DFT results

Compound	Space group	System	experiment	Functional	Remark	Result
TaCr4C5	R-3m	no spin	-	BLYP	-	density of states N(E) averaged over approximately E_F ± 0.2 eV 0.829 states/eV per atom
Sc4InN5	C2/m	+2% uniaxial strain along [100]	-	PBEsol	-	strain energy 5.006 meV per atom; uniaxial normal stress (compression negative) 7.190 GPa
ordered Mg0.5Zn0.5SiO3	R3	-3.6% strain applied along the [11-20] axis	-	PBE+D3(BJ)	-	electron band mass 0.40 m_e
titanium arsenide (TiAs)	Fm-3m	-4.5% isotropic strain within the (001) plane	-	PBE	-	calculated density 6.319 g/cm^3; nearest-neighbor distance averaged over all atoms 2.478 Å; minimum distance from As to its nearest neighbors 2.478 Å; distance from arsenic to the furthest atom in its first coordination sphere 2.628 Å; out-of-plane strain ε_⊥ for the (001) orientation 1.268 %
ordered Cd0.5Zn0.5S	P3m1	-1% isotropic strain within the (0001) plane	-	Stillinger-Weber (force field)	-	V/N 22 A^3/atom
Mn3Pd2Ni2	R3m	-	-	MACE-MPA-0 (machine-learned potential)	not the ground state	formation enthalpy 0.0 eV/atom
K2PdCl4	P4/mmm	+1.5% biaxial strain in the (001) plane, other dimensions held	unstrained K2PdCl4 (P4/mmm): highest zone-centre phonon = 332 cm⁻¹ (powder, far-infrared spectrum)	rev-vdW-DF2	without LO-TO splitting	highest optical phonon frequency at Γ 317 cm⁻¹
ordered Sn0.25Si0.75O2	P2/m	-	-	rigid-ion Morse (force field)	-	V/N 9 A^3/atom